DFT results

Task: estimate the PBEsol result for ZrHf$_{2}$CB$_{2}$ in P3m1.
Answer: formation energy per atom -0.6 eV per atom

Q: What does PBE+D3(BJ) give for a sheet of SbGaSe$_{2}$Te?
A: The formation energy per atom is -0.2 eV per atom.

Task: estimate the PBEsol result for Zn$_{2}$Co$_{2}$Ru$_{2}$SiGe in P$\bar{4}$m2 (2/2 superlattice).
Answer: formation energy per atom -0.3 eV per atom

Q: What does MACE-MPA-0 (machine-learned potential) give for Sc$_{4}$GaYN$_{6}$ in P2/c (2/2 superlattice)?
A: The formation energy per atom is -1.5 eV per atom.

Task: estimate the PBE result for WTaSe$_{2}$S$_{2}$ in P$\bar{6}$m2 (2/2 superlattice) (remark: doubtful: it includes the strain energy of another functional's geometry).
Answer: formation energy per atom -0.8 eV per atom

Q: What does PBEsol+D3 give for Mg$_{4}$S$_{2}$TeSe in R3m (1/1 superlattice) (remark: doubtful: it includes the strain energy of another functional's geometry)?
A: The formation energy per atom is -1.2 eV per atom.

Task: estimate the PBEsol result for BaLaSi4 in P6/mmm.
Answer: formation energy per atom -0.5 eV per atom

Task: estimate the PBEsol result for NbTaV$_{2}$O$_{8}$ in P$\bar{4}$m2 (2/2 superlattice).
Answer: formation energy per atom -2.6 eV per atom

Task: estimate the PET-OMAD-S (machine-learned potential) result for PbSnSi$_{2}$Ge$_{4}$ in P3m1 (2/2 superlattice).
Answer: formation energy per atom 0.2 eV per atom

Task: estimate the LDA result for rock-salt HfN in Fm-3m.
Answer: formation energy per atom -2.2 eV per atom
When HfN (Fm-3m) is measured, the formation enthalpy is -369.3 kJ/mol (298 K).

Task: estimate the MACE-MPA-0 (machine-learned potential) result for a sheet of PtSSe (remark: doubtful: it includes the strain energy of another functional's geometry).
Answer: formation energy per atom -0.3 eV per atom

Task: estimate the LDA result for 3R-MoSSe in R3m (remark: doubtful: it includes the strain energy of another functional's geometry).
Answer: formation energy per atom -0.9 eV per atom

Task: estimate the PBEsol result for NiCoGeSi in Pmn2$_{1}$ (2/2 superlattice) (remark: doubtful: it includes the strain energy of another functional's geometry).
Answer: formation energy per atom -0.5 eV per atom

Q: What does SevenNet-l3i5 (machine-learned potential) give for WZrN$_{2}$ in P$\bar{3}$m1 (3/3 superlattice)?
A: The formation energy per atom is -0.7 eV per atom.

Q: What does PET-OMat-S (machine-learned potential) give for Co$_{2}$IrPdSi$_{4}$ in Pm (1/1 superlattice)?
A: The formation energy per atom is -0.6 eV per atom.

Q: What does MACE-MPA-0 (machine-learned potential) give for NiPdSi$_{2}$ in Pmn2$_{1}$?
A: The formation energy per atom is -0.5 eV per atom.

Task: estimate the rSCAN result for TiHf$_{3}$ in P4/mmm (remark: doubtful: it includes the strain energy of another functional's geometry).
Answer: formation energy per atom 0.1 eV per atom

Task: estimate the PBE result for Ta$_{2}$AgKO$_{6}$ in P4/mmm (1/1 superlattice).
Answer: formation energy per atom -2.3 eV per atom

Q: What does r²SCAN+D3(BJ) give for In3GaTe2S2 in P3m1?
A: The formation energy per atom is -0.6 eV per atom.

Task: estimate the r2SCAN result for cubic perovskite CdCsBr$_{3}$.
Answer: formation energy per atom -1.6 eV per atom
As measured, CdCsBr3 (P63/mmc) has a formation enthalpy of -743 kJ/mol (powder, 298.1 K, solution calorimetry).

Task: estimate the PET-MAD-S 1.6 (machine-learned potential) result for PdPtGeSi in Pm (2 + 2 superlattice).
Answer: formation energy per atom -0.5 eV per atom

Q: What does PBEsol give for tetragonal WSi2 in I4/mmm?
A: The formation energy per atom is -0.4 eV per atom.
Experiment gives it a formation enthalpy of -92 kJ/mol (MoSi2-type, C11b, 298 K).

Q: What does PBEsol give for ZrC in P6$_{3}$mc (remark: doubtful: it includes the strain energy of another functional's geometry)?
A: The formation energy per atom is -0.3 eV per atom.
In the lab, ZrC (Fm-3m) shows a formation enthalpy of -48.5 kcal/mol, or -1.05 eV/atom (298 K).

Q: What does WC give for FePdPt2 in P4/mmm (remark: doubtful: it includes the strain energy of another functional's geometry)?
A: The formation energy per atom is -0.2 eV per atom.